First-principles data

Formula	Symmetry	System	Functional	Remark	Result	measured
orthorhombic W3VSi8	Immm, orthorhombic	-	r²SCAN	-	computed energy gap 0.00 eV	-
tetragonal CrTaN2	P4/mmm, tetragonal	biaxial ε∥ = +1.5%, (001) plane	optB86b-vdW	-	volume 10.1 Å³/atom	-
β-Ge3N4	P6_3/m, hexagonal	-1.5% strain applied along the [0001] axis	PBEsol	-	volume 12.4 Å³/atom	-
anatase TiO2	I41/amd	+2.4% uniaxial strain along [001]	PET-MAD-S 1.6 (machine-learned potential)	-	volume 11.5 Å³/atom	unstrained TiO2 (I41/amd): volume = 11.37 Å³/atom (298 K, diffraction)
trigonal AlScYN3	P3m1, trigonal	-	LDA	-	c33 448.6 GPa; c44 133.3 GPa	-
orthorhombic NiCoGe2	Pmc2_1, orthorhombic	-	LDA	-	D(E) averaged from about 0.2 eV below to about 0.2 eV above EF 0.387 states/eV per atom	-
rhombohedral Ge3Si11	R3m, rhombohedral	-	PBEsol	doubtful: the gap is so narrow that the bands may be inverted	hole effective mass (harmonic mean over directions) 0.193 mₑ	-
trigonal Cu2Ir	P-3m1, trigonal	biaxial ε∥ = -4.5%, (0001) plane	CHGNet 0.3.0 (machine-learned potential)	-	energy difference ΔE with respect to the unstrained lattice 82.63 meV atom⁻¹; average in-plane normal stress (+ tensile, − compressive) -25.49 GPa	-
cubic BiIn	F-43m, cubic	biaxial ε∥ = +3%, (110) plane	LDA	-	average in-plane normal stress (+ tensile, − compressive) 1.829 GPa	-
orthorhombic Cs2S3	Cmc2_1, orthorhombic	biaxial ε∥ = +2%, (010) plane	PBEsol	-	volume 33.5 Å³/atom	unstrained Cs2S3 (Cmc21): volume = 34.21 Å³/atom (diffraction)
tetragonal Rh2LaB2C	I4/mmm, tetragonal	keeping the LaNi2B2C lattice	PBE	-	product of resistivity and electron mean free path along the c direction 14.37 10⁻¹⁶ Ω m²	-
TlI	-	ultrathin sheet	LDA (VWN)	-	computed Eg^dir 2.583 eV	-